rSCAN predicts that SnZrO4 [I-4m2] has an average volume per atom of 14.1 Å³/atom.

r2SCAN+rVV10 predicts that ordered GaP0.4As0.6 [Cm] (at 6 GPa) has an average volume per atom of 20.1 Å³/atom.

GAM gives Cu2InGaS4 [I-4] an average volume per atom of 21.3 Å³/atom.

WC predicts that SnTi3 [Pm-3m] (-0.8% biaxial strain in the (001) plane) has an average volume per atom of 17.4 Å³/atom.

HSEsol+SOC predicts that WVNbTi [F-43m] has an average volume per atom of 15.4 Å³/atom.

r2SCAN+D3(BJ) gives BiInCl6 [P312] an average volume per atom of 29.4 Å³/atom.

OFR2 predicts that CuNiCo [I4mm] has an average volume per atom of 10.7 Å³/atom.

DFT (PBEsol) predicts that InRh2Fe [Fm-3m] has an average volume per atom of 14.6 Å³/atom.

AM05 gives PbCd2O4 [C2/m] an average volume per atom of 14.6 Å³/atom.

As measured, AlYO3 (P63/mmc) has a volume of 12.34 Å³/atom (diffraction). PET-MAD-S 1.6 (machine-learned potential) gives AlYO3 perovskite an average volume per atom of 10.2 Å³/atom.

When CuPd (Pm-3m) is measured, the volume is 13.34 Å³/atom (diffraction). vdW-DF3-opt2 gives CuPd [P3m1] an average volume per atom of 13.4 Å³/atom.

r2SCAN meta-GGA gives Al3Ti3Si2C4 [P-3m1] an average volume per atom of 11.9 Å³/atom.

DFT (PBEsol) predicts that ordered AlP0.5As0.5 [Pmc21] (at 2 GPa) has an average volume per atom of 21.2 Å³/atom.

r2SCAN meta-GGA predicts that PbSn2Ta9 [C2/m] has an average volume per atom of 18.7 Å³/atom.

r2SCAN meta-GGA gives Sn4O2F2IBr [Cmm2] an average volume per atom of 22.6 Å³/atom.

r2SCAN meta-GGA gives Sn5Ge2Si3 [R3m] an average volume per atom of 27.9 Å³/atom.

Experimentally, CdSe (P63mc) has a volume of 28.05 Å³/atom (diffraction). revM06 predicts that zinc blende CdSe [F-43m] has an average volume per atom of 28.9 Å³/atom.

MS-B86bl gives SrCa2LaIr [P4/mmm] an average volume per atom of 38.1 Å³/atom.

BEEF-vdW gives Al4RhMo3 [Cmmm] an average volume per atom of 15.0 Å³/atom.

r2SCAN meta-GGA predicts that Zn2Ag2Y [I4/mmm] (-2.4% biaxial strain in the (110) plane) has an average volume per atom of 18.7 Å³/atom.

When SnZnAs2 (I-42d) is measured, the volume is 25.04 Å³/atom (diffraction). r2SCAN+D3(BJ)+SOC gives chalcopyrite SnZnAs2 [I-42d] an average volume per atom of 24.9 Å³/atom.

Experiment gives unstrained SrO (Fm-3m) a volume of 14.99 Å³/atom (diffraction). DFT (PBEsol) gives rock salt SrO (+2.4% biaxial strain in the (110) plane) an average volume per atom of 17.5 Å³/atom.

DFT (PBEsol) predicts that CuHgAs [P63mc] has an average volume per atom of 21.1 Å³/atom.

DFT (PBEsol) predicts that YLa2Mg [I-4m2] has an average volume per atom of 30.5 Å³/atom.